{"compound": "BeSe", "space_group": "P42/mnm", "method": "r2SCAN", "isotropic shear modulus μ (Hill approximation) [GPa]": 38.44, "aggregate Young's modulus Y (VRH) [GPa]": 98.27, "elastic stiffness coefficient c11 [GPa]": 108.5, "elastic stiffness coefficient c12 [GPa]": 58.42, "elastic stiffness coefficient c13 [GPa]": 43.28}
{"compound": "Cu2HgBrCl2I", "space_group": "No. 1", "method": "r2SCAN", "volume per atom [Å³/atom]": 27.5}
{"compound": "orthorhombic tridymite (SiO2)", "space_group": "No. 20", "system": "(001) plane strained biaxially by +1%", "method": "HSE06", "volume per atom [Å³/atom]": 15.8, "expt.": "unstrained SiO2 (C2221): volume 15.08 Å³/atom (diffraction)"}
{"compound": "Ca2Zn2SiGe", "space_group": "No. 187", "method": "PET-OMAD-S (machine-learned potential)", "remark": "without LO-TO splitting", "highest optical phonon frequency at Γ [cm⁻¹]": 313}
{"compound": "Tl3In2I5", "space_group": "No. 12", "method": "r2SCAN", "volume per atom [Å³/atom]": 43.3}
{"compound": "Sr2GeO4", "space_group": "No. 40", "system": "(010) plane strained biaxially by -2%", "method": "rev-vdW-DF2", "computed minimum direct energy gap [eV]": 3.260}
{"compound": "TiNbMoAl", "space_group": "P4mm", "method": "r2SCAN", "product of resistivity and electron mean free path in the ab plane [10⁻¹⁶ Ω m²]": 25.69, "c-axis resistivity scaling figure of merit (ρ0λ) [10⁻¹⁶ Ω m²]": 25.70}
{"compound": "AlBiO3", "space_group": "No. 12", "system": "(001) plane strained biaxially by -1%", "method": "DD-r2SCANH", "computed minimum direct energy gap [eV]": 4.880}
{"compound": "VMo2N3", "space_group": "No. 155", "method": "LDA (VWN)", "average DOS within approximately ±0.2 eV of the Fermi level [states/eV per atom]": 0.516}
{"compound": "Y2ZrO3", "space_group": "I4/mmm", "method": "BEEF-vdW", "E_f [eV/atom]": -2.66}
{"compound": "Mg2AsN3", "space_group": "No. 36", "method": "r2SCAN", "remark": "without LO-TO splitting", "highest optical phonon frequency at Γ [cm⁻¹]": 849}
{"compound": "wurtzite CdS", "system": "uniaxially strained by +1% along [0001]", "method": "PBEsol", "remark": "without LO-TO splitting", "highest optical phonon frequency at Γ [cm⁻¹]": 294, "expt.": "CdS (F-43m): highest zone-centre phonon 246 cm⁻¹ (film, 4.1 nm, 100 K, in situ resonant Raman)"}
{"compound": "IF3", "space_group": "Cmc21", "system": "at 4 GPa", "method": "rVV10", "longest F–X distance (X = first-shell neighbor) [Å]": 2.487, "volumetric strain [%]": -12.33}
{"compound": "V4GaSn", "space_group": "No. 123", "system": "fixed V4GaGe cell", "method": "HSE06", "average DOS within approximately ±0.2 eV of the Fermi level [states/eV per atom]": 0.369}
{"compound": "LuNbO4", "space_group": "No. 36", "method": "r2SCAN", "CBM effective mass [m_0]": 1.50}
{"compound": "InTiZnGa", "space_group": "No. 47", "method": "HSE06", "computed VBM–CBM gap [eV]": 0.00}
{"compound": "Ba4SnSiS8", "space_group": "No. 6", "method": "PBEsol", "CBM effective mass [m_0]": 0.62}
{"compound": "MoV2C2", "space_group": "No. 166", "system": "fixed TiV2C2 cell", "method": "r2SCAN", "average DOS within approximately ±0.2 eV of the Fermi level [states/eV per atom]": 0.713, "isotropically averaged Drude plasma energy [eV]": 5.699, "intraband plasma energy for polarisation parallel to the basal plane [eV]": 5.564, "Drude ħω_p (c-axis component) [eV]": 5.960, "ρ0λ averaged over transport directions [10⁻¹⁶ Ω m²]": 6.490, "product of resistivity and electron mean free path in the ab plane [10⁻¹⁶ Ω m²]": 6.711}
{"compound": "LiO2Cl", "space_group": "No. 63", "system": "under 2 GPa", "method": "r2SCAN+D3(BJ)", "lowest zone-center optical phonon frequency (negative if imaginary) [cm⁻¹]": 46.05}
{"compound": "P2Te5", "space_group": "No. 12", "method": "optB86b-vdW", "average DOS within approximately ±0.2 eV of the Fermi level [states/eV per atom]": 0.113}
{"compound": "Nb3Se", "space_group": "Pm-3n", "method": "MS-PBEl", "computed VBM–CBM gap [eV]": 0.00}
{"compound": "Ba4AuZn", "space_group": "No. 123", "system": "fixed Ba4CuZn cell", "method": "PET-OMat-S (machine-learned potential)", "remark": "without LO-TO splitting", "highest optical phonon frequency at Γ [cm⁻¹]": 100}
{"compound": "chalcopyrite MgGeP2", "method": "rMS-RPBEl", "volume per atom [Å³/atom]": 22.5}
{"compound": "TaMo4", "space_group": "I4/m", "system": "+3.6% biaxial strain in the (001) plane", "method": "LDA", "average DOS within approximately ±0.2 eV of the Fermi level [states/eV per atom]": 0.551, "strain energy [meV per atom]": 64.03, "average in-plane stress (σxx + σyy)/2 (tensile > 0) [GPa]": 17.13}
{"compound": "NaAuO2", "space_group": "No. 12", "method": "PET-OMAD-S (machine-learned potential)", "mean phonon thermal conductivity κph at a temperature of 300 K [W m-1 K-1]": 13.60, "mean κ_lat of the monoisotopic crystal at T = 300 K [W m-1 K-1]": 13.61}
{"compound": "BaLa2Au", "space_group": "No. 99", "method": "LDA (VWN)", "average DOS within approximately ±0.2 eV of the Fermi level [states/eV per atom]": 1.363, "average band velocity magnitude at EF [10⁵ m/s]": 2.569}
{"compound": "NbMo3Pd8", "space_group": "No. 12", "method": "PET-OMat-S (machine-learned potential)", "isotropic shear modulus μ (Hill approximation) [GPa]": 82.88, "aggregate Young's modulus Y (VRH) [GPa]": 218.0, "Poisson's ratio (Hill)": 0.315, "polycrystalline longitudinal sound velocity [km/s]": 5.257, "transverse sound velocity vt of the polycrystalline aggregate [km/s]": 2.730, "θD from the mean sound velocity [K]": 366.2}
{"compound": "Na2CdI4", "space_group": "No. 121", "method": "B3LYP+SOC", "volume per atom [Å³/atom]": 51.8}
{"compound": "SrHf2Pt2", "space_group": "No. 139", "method": "HSE06", "computed VBM–CBM gap [eV]": 0.00}
{"compound": "InAl3N2As2", "space_group": "P3m1", "system": "at 10 GPa", "method": "rev-vdW-DF2", "volume per atom [Å³/atom]": 16.3}
{"compound": "Pd2AuZn3", "space_group": "No. 123", "system": "(001) plane strained biaxially by +1%", "method": "PET-OMAD-S (machine-learned potential)", "strain energy [meV per atom]": 0.617, "average in-plane stress (σxx + σyy)/2 (tensile > 0) [GPa]": 0.661}
{"compound": "MgPb4Se5", "space_group": "C2/m", "method": "PBEsol", "hole effective mass (harmonic mean over directions) [m_0]": 0.158, "isotropic shear modulus μ (Hill approximation) [GPa]": 28.39, "aggregate Young's modulus Y (VRH) [GPa]": 72.37, "Poisson's ratio (Hill)": 0.275, "polycrystalline longitudinal sound velocity [km/s]": 3.439}